Calculated properties

Task: estimate the HSE06 result for Cd_Au in orthorhombic Rb4Au2SbBi in Amm2, #38 (sublattice concentration 1/8).
Answer: calculated largest energy gap near the Fermi level 1.193 eV and calculated highest occupied to lowest unoccupied eigenvalue gap 0.000 eV

Task: estimate the r2SCAN+SOC result for Mg_Sn in tetragonal BaAg2GaSn in P4/nmm, #129 (dopant: Mg, 25%) (remark: doubtful).
Answer: density of states N(E) averaged over approximately E_F ± 0.4 eV 0.454 states/eV per atom

Q: What does AM05 give for Hf_Nb (8-fold site) in rhombohedral Nb6Fe7 in R-3m, #166 (dopant: Hf, 16.7%)?
A: The density of states N(E) averaged over approximately E_F ± 0.4 eV is 1.183 states/eV per atom, the spin polarisation of the electronic states near the Fermi level is -5.13 %, the total spin moment m_s of the cell is 7.553 μ_B and the maximum site-projected spin moment is 1.435 μ_B.

Task: estimate the r2SCAN+rVV10 result for a neutral Co vacancy in TaMoRh3Co3 in P-6m2 (24-atom cell).
Answer: density of states N(E) averaged over approximately E_F ± 0.4 eV 0.690 states/eV per atom, spin polarisation of the electronic states near the Fermi level -25.32 %, total spin moment m_s of the cell 10.06 μ_B and maximum site-projected spin moment 1.530 μ_B

Task: estimate the r2SCAN result for tetragonal PdCoSn4 in P4/mmm, #123.
Answer: unit-cell parameter a 4.419 Å, c-axis length 6.439 Å, ρ_calc 8.454 g cm⁻³, mean NN distance 2.701 Å and Co–neighbour distance averaged over the 8 closest atoms 2.684 Å

Q: What does TM give for rhombohedral Sc4RhPd2In in R-3m, #166?
A: The density of states N(E) averaged over approximately E_F ± 0.4 eV is 0.649 states/eV per atom.

In experiments on BaNb2O6 (C2221), the band gap is 3.84 eV (powder, diffuse reflectance).
Q: What does HSEsol give for orthorhombic BaNb2O6 in Pbam, #55?
A: The calculated direct band gap is 4.677 eV.

Task: estimate the r2SCAN+SOC result for Cd substituting for Pd (site 2 of 2) in Zr8RhPd3 in P4/mmm (1 in 12).
Answer: density of states N(E) averaged over approximately E_F ± 0.4 eV 0.716 states/eV per atom

Task: estimate the vdW-DF-cx result for monoclinic Hf4Ti4Ni3Pd in Pm, #6.
Answer: calculated band gap E_g 0.00 eV

Q: What does r2SCAN give for Bi_Te (next to 2 Sb and 1 Y) in monoclinic K2YSbTe4 in P2/m, #10 (sublattice concentration 1/16)?
A: The total spin moment m_s of the cell is 1 μ_B and the maximum site-projected spin moment is 0.187 μ_B.

Q: What does r2SCAN give for neutral V_W in orthorhombic WMo2Ru5 in Fmm2, #42 (32-atom host supercell, chemical potentials taken from the elemental phases)?
A: The formation enthalpy is 3.07 eV.

Task: estimate the rVV10 result for SiBiTe3 in P-31m (remark: doubtful).
Answer: electron band mass 0.10 m_0

Q: What does SCAN+rVV10 give for Sn_Al in orthorhombic Ca5Ag2Al in Fmmm, #69 (sublattice concentration 1/4)?
A: The density of states N(E) averaged over approximately E_F ± 0.4 eV is 0.637 states/eV per atom.

Q: What does r2SCAN+SOC give for hexagonal Sc3Pt3CuGe2(10-10) surface in P-62m, #189 (film 5.7 angstroms in thickness)?
A: The density of states N(E) averaged over approximately E_F ± 0.2 eV is 0.649 states/eV per atom.

Q: What does r2SCAN give for Mn4FeNi5 in P4/mmm?
A: The heat of formation is -0.23 eV/atom.

Q: What does SevenNet-l3i5 (machine-learned potential) give for tetragonal Ta4WCr in P4/mmm, #123?
A: The cell volume per atom is 16.7 A^3/atom.